## Zn3CdO4 (space group Amm2)
rSCAN results
theoretical lowest direct bandgap: 0.742 eV
experiment: Zn3CdO4 (alloy, P63mc): band gap 2.46 eV (film, near-band-edge luminescence)

## Ga2CS (space group P3m1)
rSCAN results
theoretical lowest direct bandgap: 1.620 eV

## AlPO4 (space group P-421m)
DFT-PBE results
theoretical lowest direct bandgap: 3.761 eV

## Zn5S4Se (space group Cm)
HSE06@PBE results
theoretical lowest direct bandgap: 2.971 eV

## SiCO4 (space group P2), -3.6% biaxial strain in the (010) plane
HSE06@PBE results
theoretical lowest direct bandgap: 8.843 eV

## brookite TiO2 (space group Pbca), +1.6% biaxial strain in the (010) plane
PBE0 results
theoretical lowest direct bandgap: 4.619 eV
experiment: unstrained TiO2 (brookite, Pbca): band gap 3.2 eV

## PtZrS4 (space group C2/m), +1.6% uniaxial strain along [001], other dimensions held
DFT (LDA) results
theoretical lowest direct bandgap: 0.625 eV

## Na2PtH4 (space group I4/mmm), +3% biaxial strain in the (100) plane, other dimensions held
DFT-PBE results
theoretical lowest direct bandgap: 2.108 eV

## Mg2B2O5 (space group P-1)
DFT-PBE results
theoretical lowest direct bandgap: 5.192 eV

## ZnCdMg2O4 (space group P4/mmm)
DFT-HSE06 results
theoretical lowest direct bandgap: 3.925 eV

## Mo3WTe8 (space group Pmm2), +1.6% biaxial strain in the (010) plane
HSE06@PBE results
theoretical lowest direct bandgap: 1.321 eV

## In2Al3GaN6 (space group P3m1)
HSE06@PBE results
theoretical lowest direct bandgap: 1.879 eV